Calculated properties

AgNiRhCo (space group Cmm2, No. 35) (at the lattice parameters of RuRhNiAg) was studied in HSE12s, where its theoretical band gap E_g equals 0.00 eV. WTi (space group P4/mmm, No. 123) was studied in PBEsol, where its atomic volume equals 15.5 Å³ per atom. Sn₃La₄ (space group R3̄, No. 148) was studied in PBEsol (remark: without LO-TO splitting), where its top zone-centre optical mode equals 136 cm⁻¹. Within HSE06, SiZr₃SnO₁₀ (space group R3m, No. 160) (remark: doubtful: it includes the strain energy of another functional's geometry) is found to have a ΔH_f of -2.74 eV per atom. C4H8N10O8 (space group P-1) (-1.6% biaxial strain in the (010) plane) was studied in r2SCAN+D3(BJ), where its a-axis length equals 5.674 Å, its lattice parameter b equals 7.332 Å, its unit cell dimension c equals 8.050 Å, its ρ equals 1.932 g/cm³, its average nearest-neighbour interatomic distance equals 1.197 Å and its min. C–1NN distance equals 1.312 Å. Experiment gives C4H8N10O8 (P-1) a = 5.769, b = 7.321, c = 8.406 Å (single crystal, 296 K, single-crystal X-ray diffraction, on the paper's own axes). AgLiRbF₆ (space group P3̄1c, No. 163) was studied in PET-MAD-S 1.6 (machine-learned potential) (remark: without LO-TO splitting), where its top zone-centre optical mode equals 551 cm⁻¹. Ga₅IrNb (space group P4/mmm, No. 123) was studied in mBEEF, where its near-Fermi-level density of states (DOS, window half-width ≈ 0.2 eV) equals 0.448 states/eV per atom. Within rVV10, C₁₀H₁₀Br₂N₂Pd (space group C2/m, No. 12) (ε_biax = -3% in the (100) plane, all other strains zero) (remark: doubtful) is found to have a direction-averaged hole mass m_h (harmonic mean) of 2.775 m₀. InSbSe4 (space group P-1) was studied in r2SCAN+D3(BJ) (remark: doubtful: it includes the strain energy of another functional's geometry), where its energy relative to the ordered P2/m structure equals -25.57 meV atom⁻¹. Within PBEsol, La2NiO4 (space group I4/mmm) (+2% biaxial strain in the (001) plane, other dimensions held) (remark: doubtful) is found to have an E_strain of 10.61 meV atom⁻¹ and a half-trace of the in-plane stress tensor (compression negative) of 6.597 GPa. Within LDA, V4Mo3Ru2 (space group P-3m1) (at 8 GPa) is found to have a theoretical band gap E_g of 0.00 eV. Within MACE-MPA-0 (machine-learned potential), wurtz-stannite FeCu₂SiSe₄ (remark: not the ground state; without LO-TO splitting) is found to have a top zone-centre optical mode of 351 cm⁻¹. Within EAM (force field), Fe8Co3Pt2Ni3 (space group Amm2) is found to have an atomic volume of 11.6 Å³ per atom. Pb₇Se₆Te (space group R3m, No. 160) was studied in MACE-MPA-0 (machine-learned potential) (remark: without LO-TO splitting), where its top zone-centre optical mode equals 153 cm⁻¹. Within PET-MAD-S 1.6 (machine-learned potential), GaCu₆La₂ (space group P3̄m1, No. 164) is found to have a softest optical mode frequency at q = 0 (negative if unstable) of 54.80 cm⁻¹. Si₂H₂Cl₄ (space group P2₁/c, No. 14) ([001] axis strained by +1.5%, remaining dimensions unchanged) was studied in rVV10 (remark: doubtful), where its direction-averaged hole mass m_h (harmonic mean) equals 2.726 m₀. tetragonal InAgSe₂ (+2.4% strain applied along the [001] axis) was studied in PBEsol, where its atomic volume equals 27.3 Å³ per atom. Experiment gives unstrained InAgSe2 (I-42d) a volume of 27.00 Å³/atom (diffraction). Within LDA, NaCd2InS4 (space group Amm2) is found to have a theoretical band gap E_g of 0.00 eV. Ag₂PbGeS₃Se (space group P2₁, No. 4) was studied in r2SCAN, where its atomic volume equals 23.8 Å³ per atom. NbZr₂Hf₂S₁₀ (space group P3m1, No. 156) (ε_biax = +1% in the (0001) plane, all other strains zero) was studied in HSE06+D3(BJ), where its theoretical band gap E_g equals 0.00 eV. Within PBEsol, GaCsCl₃ (space group Pm3̄m, No. 221) is found to have a near-Fermi-level density of states (DOS, window half-width ≈ 0.2 eV) of 0.175 states/eV per atom. FeV (space group P4/mmm, No. 123) was studied in PBEsol, where its near-Fermi-level density of states (DOS, window half-width ≈ 0.2 eV) equals 1.059 states/eV per atom, its average v_F equals 3.747 10⁵ m/s, its spin polarization around the Fermi energy equals -13.28 % and its maximum atom-resolved spin moment equals 1.746 μB. Experiment gives FeV (Pm-3m) an ordered moment of 0.9 μB (for Fe, ordered alloy, sublattice average, slight atomic disorder, neutron diffraction). Al4CO4 (space group Cmc21) (+6.75% shear strain between [010] and [100]) was studied in GW (G₀W₀@r2SCAN), where its theoretical lowest direct bandgap equals 6.084 eV and its median energy of optical excitations equals 11.71 eV. AlAg₂AuSc₄ (space group R3̄m, No. 166) was studied in PBEsol, where its C33 equals 174.7 GPa, its C44 equals 32.44 GPa, its Poisson's ratio (Voigt–Reuss–Hill average) equals 0.335, its polycrystalline longitudinal sound velocity equals 4.612 km s⁻¹, its v_t (polycrystal) equals 2.299 km s⁻¹ and its Debye characteristic temperature from elastic data equals 286.9 K.